DFT results

r2SCAN run on Ir2ReMo (space group Cmcm, no. 63) finished: net spin moment = 0.00 μ_B/atom
r2SCAN run on Zr4CAs (space group Cmc21, no. 36) finished: net spin moment = 0.00 μ_B/atom
r2SCAN run on PtCa (space group Pnma, no. 62) finished: net spin moment = 0.00 μ_B/atom
r2SCAN run on Zr3HfSr2Ba2O12 (space group Pm, no. 6) finished: net spin moment = 0.00 μ_B/atom
r2SCAN run on Pt9Sc8Ca2 (space group I4/mmm, no. 139) finished: net spin moment = 0.00 μ_B/atom
LDA run on VTa2Si2 (space group P4/mbm, no. 127) finished: net spin moment = 0.00 μ_B/atom
HSE06 run on AlInI4 (space group I-4, no. 82) finished: net spin moment = 0.00 μ_B/atom
r2SCAN+rVV10 run on gallium orthoarsenate (space group P-421m, no. 113) finished: net spin moment = 0.00 μ_B/atom
PBEsol run on InLaSb (space group P4/nmm, no. 129) finished: net spin moment = 0.00 μ_B/atom
r2SCAN+rVV10 run on Ba2SiTe2S2 (space group P21/m, no. 11) finished: net spin moment = 0.00 μ_B/atom
HSE06+D3 run on anti-CdCl2-type caesium oxide (space group R-3m, no. 166) finished: net spin moment = 0.00 μ_B/atom
r2SCAN run on Mo2Ti4KN7 (space group P-3m1, no. 164) finished: net spin moment = 0.00 μ_B/atom
r2SCAN run on NiMnSi (space group F-43m, no. 216) finished: net spin moment = 1.05 μ_B/atom; vs measured: NiMnSi (Pnma): saturation moment per atom 0.8733 μB (saturation magnetization)
r2SCAN run on TiB4O2N4 (space group P-1, no. 2) finished: net spin moment = 0.00 μ_B/atom
r2SCAN run on TlNi5Pr12 (space group Immm, no. 71) (remark: 4f moments left out) finished: net spin moment = 0.00 μ_B/atom
r2SCAN run on Ni2GeSb (space group Pmmn, no. 59) finished: net spin moment = 0.00 μ_B/atom